Compound  lab value  Method  Volume [Å³/atom]
vacancy-ordered double perovskite Cs$_{2}$MoCl$_{6}$  volume 29.58 Å³/atom (293 K, diffraction)  DFT-PBE  33